{"compound": "SrMgO2", "space_group": "Pnma", "method": "r²SCAN", "calculated band gap [eV]": 4.21}
{"compound": "FePTe3", "space_group": "C2/m", "system": "sheet, 1 layer", "method": "rVV10", "remark": "doubtful", "density of states within about 0.2 eV of the Fermi level [states/eV per atom]": 0.552}
{"compound": "IrRh4Al5", "space_group": "P4/m", "system": "Hg substituting for Al (next to 8 Rh), 1 in 15", "method": "PET-MAD-S 1.6 (machine-learned potential)", "substitution energy [eV]": 2.91}
{"compound": "(010)-oriented Cd3Te4Zn surface", "space_group": "Cm", "system": "11.3 Å thin film", "method": "r²SCAN", "remark": "doubtful: it includes the strain energy of another functional's geometry", "surface energy [J/m²]": 0.22}
{"compound": "Sr2CuO3 (distrontium cuprate)", "space_group": "Immm", "method": "MACE-MPA-0 (machine-learned potential)", "volume [Å³ per atom]": 14.9, "experiment": "volume 14.54 Å³/atom (diffraction)"}
{"compound": "CrMo3C2N2", "space_group": "P-3m1", "system": "(11-20) surface, 7.1 Å film", "method": "GGA-PBEsol", "remark": "doubtful", "mean distance to the nearest neighbour [Å]": 2.027, "distance between the film's outermost nuclei [Å]": 5.510, "shortest distance between two atoms [Å]": 1.899}
{"compound": "(11-20)-oriented AlGaNP surface", "space_group": "P3m1", "system": "7.0 Å thin film", "method": "HSE", "electron affinity [eV]": 3.41}
{"compound": "Na2NbO6Ta", "space_group": "R3", "method": "GGA-PBE", "mean electron effective mass [electron masses]": 0.73}
{"compound": "Ge2SiSn", "space_group": "R3m", "system": "neutral Si-on-Ge antisite (next to 3 Si and 1 Sn), 28-atom supercell, referenced to the pure elements", "method": "GGA-PBEsol", "formation energy [eV]": 0.14}
{"compound": "GeO4Si", "space_group": "C2", "method": "r²SCAN", "remark": "doubtful", "hole mass (harmonic mean over directions) [m_e]": 4.591}
{"compound": "(101)-oriented NiRuSi4 surface", "space_group": "P4/mmm", "system": "12.8 Å thin film", "method": "r²SCAN", "remark": "doubtful: it includes the strain energy of another functional's geometry", "surface energy [J/m²]": 1.06}
{"compound": "AlB2-type yttrium diboride", "method": "PET-OMAD-S (machine-learned potential)", "bulk modulus [GPa]": 154}
{"compound": "ScGaIn2O6", "space_group": "R3", "method": "GGA-PBE", "transverse speed of sound in a polycrystal [km/s]": 3.383, "elastic Debye temperature [K]": 491.3}
{"compound": "N5Sc4Y", "space_group": "I4/m", "method": "PET-MAD-S 1.6 (machine-learned potential)", "elastic constant C44 [GPa]": 153.8, "Poisson's ratio (Hill average)": 0.170, "longitudinal speed of sound in a polycrystal [km/s]": 9.020, "transverse speed of sound in a polycrystal [km/s]": 5.686, "elastic Debye temperature [K]": 814.1}
{"compound": "S3SeSnTi", "space_group": "P3m1", "system": "Br-on-Se substitution, 1 of 4 replaced", "method": "r2SCAN+D3(BJ)", "remark": "doubtful", "net spin moment of the cell [μB]": 0.135, "largest spin moment on one atom [μB]": 0.053}
{"compound": "Al2GaIn2N5", "space_group": "Imm2", "method": "LDA", "mean electron effective mass [electron masses]": 0.17}
{"compound": "GeSi2", "space_group": "P-3m1", "system": "(11-20) surface, 7.8 Å film, hydrogen-capped", "method": "GGA-PBEsol", "ionization potential [eV]": 4.62}
{"compound": "O4SiSn", "space_group": "C222_1", "system": "P-on-O substitution (site 1 of 2), 6.25% P substitution", "method": "GGA-PBEsol", "calculated widest gap near the Fermi level [eV]": 1.035, "calculated gap between filled and empty levels [eV]": 1.035}
{"compound": "Al2As3Ga2Sb", "space_group": "Cmm2", "method": "MACE-MPA-0+D3(BJ) (machine-learned potential)", "longitudinal speed of sound in a polycrystal [km/s]": 4.910, "transverse speed of sound in a polycrystal [km/s]": 2.579, "elastic Debye temperature [K]": 297.1}
{"compound": "Cd4Se3Te", "space_group": "Cm", "system": "Br-on-Se substitution (site 2 of 3), 1 of 12 replaced", "method": "TPSS", "calculated widest gap near the Fermi level [eV]": 0.557, "calculated gap between filled and empty levels [eV]": 0.000}
{"compound": "AsBrSb4Te4", "space_group": "Cm", "system": "sheet, 2L", "method": "vdW-DF-cx", "remark": "doubtful", "ionization potential [eV]": 5.17}
{"compound": "MgSiO3 (magnesium metasilicate)", "space_group": "C2/m", "system": "(001)-oriented surface, 16.5 Å thin film", "method": "GGA-PBEsol", "surface energy [J/m²]": 1.58}
{"compound": "SnGeO4", "space_group": "Cmmm", "system": "(010) surface, 13.1 Å film", "method": "HSE06@PBE", "electron affinity [eV]": 6.28}
{"compound": "(0001)-oriented GaInO3 surface", "space_group": "R-3", "system": "4.7 Å thin film", "method": "PBE+D3", "calculated band gap [eV]": 1.40, "experiment": "bulk GaInO3 (β-Ga2O3 type, C2/m): band gap 3.3 eV (approximate)"}